At the HSE06, as a correction to r2SCAN+rVV10 level, the (1 1 0) facet of La3AlO6 [Cmc21] shows an ionization potential from the HSE06 hybrid functional of 5.60 eV and an electron affinity (EA) from the HSE06 hybrid functional of -0.22 eV.
According to an optimally tuned hybrid (PBE-based), SnTa2O6 [C2/c] has a tuned SR EXX fraction of 41.0 % and a Wannier spread Ω of the orbital used for tuning of 2.20 Å².
According to r2SCAN+rVV10, the (0001) facet of β-indium monoselenide has an IP of 5.9 eV.
According to RPBE, the (0 1 0) facet of Sc7As2Te2 [Imm2] has an E_ad of H using RPBE of -1.08 eV, a RPBE adsorption energy of OH of -2.54 eV and a ΔE_H* − ΔE_OH* from RPBE of 1.46 eV.
At the r2SCAN level, neodymium stannate (Nd2Sn2O7) [Fd-3m] shows a volume of 14 Å^3/atom.
According to r2SCAN, the (1 1 0) facet of niobium metal (Nb) [Pm-3n] has a surface formation energy of 2.2 J/m^2. In the lab, Nb (Im-3m) shows a mean surface energy of 2.21 J/m² (at melting point, in vacuum, zero creep).
At the r2SCAN level, a B interstitial (B_i) in Mo5C2 [C2/c] shows a B–host binding energy for a single guest atom of 0.49 eV, a volume change on inserting one B atom of 6.7 Å^3 and a net spin moment change of the simulation cell after inserting one boron atom of 0.00 μB.
At the r2SCAN+rVV10 level, the (0 1 0) facet of Nd2SiS [Cmcm] shows an electron work function of 3.0 eV.
According to r2SCAN+U, the (0 1 -1) facet of MgV4O10 [P-1] has an adsorption energy E_ads of H2O on a surface metal or metalloid cation of -1.16 eV, an adsorption energy E_ads of CO on a surface metal or metalloid cation of -0.50 eV and a cation-site adsorption energy of CO relative to that of H2O of 0.65 eV.
At the an optimally tuned hybrid with spin-orbit coupling level, orthorhombic BaCu2Se2 shows a calculated bandgap energy of 2.0 eV. Experimentally, BaCu2Se2 (Pnma) has a band gap of 1.8 eV (powder, 295 K, diffuse reflectance).
At the r2SCAN level, PtAg6 [R-3m] shows a total magnetic moment per atom of 0.0 μ_B/atom.
At the r2SCAN level, the (3 1 -1) facet of Hf4BN2 [C2/m] shows a surface formation energy of 1.8 J/m^2.
According to r2SCAN, a N self-interstitial (N_i) in Zr8C3N2 [C2/m] has a N–host binding energy for a single guest atom of 4.23 eV, a volume change on inserting one N atom of -3.4 Å^3 and a net spin moment change of the simulation cell after inserting one nitrogen atom of 0.00 μB.
According to RPBE, the (111) surface of IrGe2 [Fm-3m] has an E_ad of H using RPBE of -0.15 eV, a RPBE adsorption energy of OH of 0.26 eV and a ΔE_H* − ΔE_OH* from RPBE of -0.41 eV.
According to HSE06, Cr3GaN [P-4m2] has a calculated bandgap energy of 0.0 eV.
At the HSE06 level, MgZn2BeO4 [I-42m] shows a volume of 10 Å^3/atom.
At the r2SCAN level, MgMnBi [P21/m] shows an E_form of -0.1 eV per atom.
At the r2SCAN level, silver indium tungstate (AgInW2O8) [P2/c] shows a total magnetic moment per atom of 0.0 μ_B/atom.
According to HSE06, Hg16Cd15ReO16Se16 [P1] has a calculated bandgap energy of 0.0 eV.
At the r2SCAN+rVV10 level, the (1 1 0) facet of ordered ZnSnAs1.5P0.5 [C2] (remark: may be polar) shows a surface formation energy of 1.0 J/m^2.
At the r2SCAN level, MgRh2S4 [Fd-3m] shows a volume of 18 Å^3/atom.
At the r2SCAN level, Ca3La3Ge4 [Amm2] shows an E_form of -0.8 eV per atom.
According to HSEsol, BaHgGeTe4 [Ama2] has a calculated bandgap energy of 1.0 eV.
At the r2SCAN+D4 level, the (0001) facet of Bi2SbTe3 [P-3m1] shows an electron work function of 4.5 eV.
According to r2SCAN, YFe10Si2 [C2/m] has a mass density of 6.96 g/cm³, an energy above the convex hull of competing phases of 43 meV/atom, a cohesion energy of 4.81 eV per atom and a DOS at the Fermi level of 0.70 per eV per atom.
According to r2SCAN+rVV10, Na6MnTe4 [P63mc] has a B_0 of 22 GPa.
According to r2SCAN+rVV10, the (130) surface of BaLaCuTe3 [Cmcm] has a surface formation energy of 0.5 J/m^2.
According to HSE06, magnesium niobate (MgNb2O6) [P-421m] has a calculated bandgap energy of 4.1 eV. In the lab, MgNb2O6 (Pbcn) shows an optical gap of 4.2 eV (single crystal, 15 K, optical absorption edge).
According to r2SCAN, the (100) surface of Cd8Se7S [F-43m] has a surface formation energy of 0.5 J/m^2.
At the r2SCAN level, the (1 1 1) facet of Ni14ZnSi [I4/mmm] shows a S adsorption energy (r2SCAN) of -2.101 eV.
At the r2SCAN+rVV10 level, HoInSn [Cmcm] shows a volume of 25 Å^3/atom.
According to r2SCAN, Pt3Sn2 [Cmcm] has an average energy of a set of vacancies of 0.94 eV.